Calculated properties

| Compound | Space group | System | Method | Remark | Highest zone-center phonon [cm⁻¹] | measured |
|---|---|---|---|---|---|---|
| HfPbSe3Te | P3m1 | +0.8% biaxial strain in the (0001) plane | r2SCAN+D3(BJ) | without LO-TO splitting | 200 | - |
| tetragonal lithium peroxide | P4₂/mnm, no. 136 | at 12 GPa | r2SCAN+D3(BJ)-ATM | without LO-TO splitting | 895 | LiO (P63/mmc) at ambient pressure: highest zone-centre phonon 790 cm⁻¹ (powder, Raman) |
| beta-arsenic telluride | R3̄m, no. 166 | -4.5% uniaxial strain along [0001], other dimensions held | DFT-LDA | without LO-TO splitting | 196 | unstrained As2Te3 (R-3m): highest zone-centre phonon 198.3 cm⁻¹ (powder, 295 K, Raman scattering) |
| Ag4LaY | F-43m | - | HSEsol | without LO-TO splitting | 188 | - |
| monoclinic HfZr₂N | C2, no. 5 | +0.5% uniaxial strain along [100] | DFT (PBEsol) | without LO-TO splitting | 519 | - |
| normal spinel magnesium aluminate | - | -3% uniaxial strain along [111] | DFT (PBEsol) | without LO-TO splitting | 762 | unstrained MgAl2O4 (cubic spinel, Fd-3m): highest zone-centre phonon 768 cm⁻¹ (single crystal, confocal Raman) |
| tetragonal CaZn₂Al₂ | P4/nmm, no. 129 | - | PET-OMat-S (machine-learned potential) | without LO-TO splitting | 304 | - |
| orthorhombic CuGeO3 | Pmma | -0.5% biaxial strain in the (001) plane | r2SCAN+D3(BJ) | not the ground state; without LO-TO splitting | 866 | unstrained CuGeO3 (Pmma): highest zone-centre phonon 879 cm⁻¹ (Raman scattering) |
| orthorhombic GeSnO₄ | Cmmm, no. 65 | - | DFT (PBEsol) | without LO-TO splitting | 773 | - |
| Ba2Zn2BiSbF2 | P4mm | - | PET-MAD-S 1.6 (machine-learned potential) | without LO-TO splitting | 238 | - |
| cubic LiRhIn₂ | Fm3̄m, no. 225 | - | vdW-DF | without LO-TO splitting | 270 | - |
| IrPt4 | I4/m | +2% uniaxial strain along [110] | MACE-MPA-0 (machine-learned potential) | without LO-TO splitting | 160 | - |